Compound, Space group, Case, measured, Method, Remark, Mean atomic volume [Å³/atom]
Pb2SnHgTe4, "I4/mmm, tetragonal", -, -, PBEsol, -, 31.3
spinel iron chromium sulfide, "Fd-3m, cubic", -, volume 17.83 Å³/atom (diffraction), PBE, -, 17.3
copper gallium diselenide, "P3m1, trigonal", -, "CuGaSe2 (I-42d): volume 21.76 Å³/atom (293 K, diffraction)", SevenNet-l3i5 (machine-learned potential), -, 22.9
LaSi2TaO8, "I-4m2, tetragonal", -, -, r2SCAN+D3(BJ)-ATM, -, 11.7
PbHgSeTe, R3m, at 2 GPa, -, PBE, -, 28.1
spinel cadmium indium selenide, "Fd-3m, cubic", [111] axis strained uniaxially by +2.4%, -, PBE, -, 28.0
ordered NbAs0.5P0.5, "Pc, monoclinic", biaxially strained by -3% in the (001) plane, -, MACE-MPA-0 (machine-learned potential), -, 16.0
vacancy-ordered double perovskite Cs2PtCl6, Fm-3m, -, volume 29.35 Å³/atom (diffraction), PBEsol, -, 29.5
NiCuAl2, "P4/mmm, tetragonal", [001] axis strained uniaxially by +2%, -, r2SCAN, -, 12.3
ordered Ta0.5Nb0.5P, "Imm2, orthorhombic", [010] axis strained uniaxially by +2.25%, -, PET-MAD-S 1.6 (machine-learned potential), -, 16.0
CuIn2AsS2, "I-4m2, tetragonal", -, -, PET-MAD-S 1.6 (machine-learned potential), -, 23.5
beta-NaFeO2-type zinc germanium nitride, -, -, volume 11.40 Å³/atom (diffraction), PET-MAD-S 1.6+D3(BJ) (machine-learned potential), -, 11.2
beta-Si3N4, P63/m, -1.2% biaxial strain in the (0001) plane, "unstrained Si3N4 (P63/m): volume 10.39 Å³/atom (200 K, diffraction)", GFN1-xTB (tight binding), -, 11.1
gadolinium niobate, "Cmmm, orthorhombic", -, -, PBE, -, 13.9
CsW3O9, "P6/mmm, hexagonal", under an applied pressure of 5 GPa, -, PET-OMat-S (machine-learned potential), -, 14.3
LuH3O3, "P6_3, hexagonal", biaxially strained by +1.5% in the (11-20) plane, -, PET-MAD-S 1.6 (machine-learned potential), -, 8.2
TiNbSi2, "Cmmm, orthorhombic", biaxially strained by +2.4% in the (001) plane, -, LAK, -, 16.0
tungsten trioxide, "Cmcm, orthorhombic", [100] axis strained uniaxially by -3%, unstrained WO3 (P21/c): volume 13.24 Å³/atom (diffraction), MACE-MPA-0 (machine-learned potential), -, 14.3
silver selenide, "Pn-3m, cubic", -, "Ag2Se (P212121): volume 19.86 Å³/atom (290 K, diffraction)", PBE, -, 31.7
ordered Hf0.75Ti0.25Se2, "Cmmm, orthorhombic", -, -, PBEsol, -, 21.7
CoNiO3, "R-3, rhombohedral", biaxially strained by -4.5% in the (0001) plane, -, PBEsol, -, 8.2
TiSi3O8, "Cmmm, orthorhombic", -, -, PET-OMAD-S (machine-learned potential), -, 8.5
GeBiSbTe4, "I-4m2, tetragonal", -, -, SevenNet-0 (machine-learned potential), -, 33.4
CaSrFeBiO6, F-43m, at 4 GPa, -, PBEsol, -, 12.7
Sr2TiSnO6, "I4/m, tetragonal", -, -, rigid-ion Morse (force field), doubtful, 12.7
PbSiCl6, "C2, monoclinic", [100] axis strained uniaxially by +2.4%, -, MACE-MPA-0+D3(BJ) (machine-learned potential), -, 29.3
Ag6InSn, "P4/mmm, tetragonal", biaxially strained by -3% in the (001) plane, -, PBEsol, -, 17.6
VWN2, "Imm2, orthorhombic", biaxially strained by +1% in the (010) plane, -, PBEsol, -, 9.4
h-BN, P63/mmc, -, volume 9.04 Å³/atom (diffraction), GFN1-xTB (tight binding), -, 9.2
Li2TaNbO6, "R3, rhombohedral", biaxially strained by +2.4% in the (0001) plane, -, PET-OMAD-S (machine-learned potential), -, 10.9
10H-zinc sulfide, "P6_3mc, hexagonal", -, "volume 19.76 Å³/atom (10-layer polytype, diffraction)", r2SCAN, -, 19.6
CdSnGe2O7, C2, -0.8% biaxial strain in the (001) plane, -, MACE-MPA-0+D3(BJ) (machine-learned potential), -, 13.0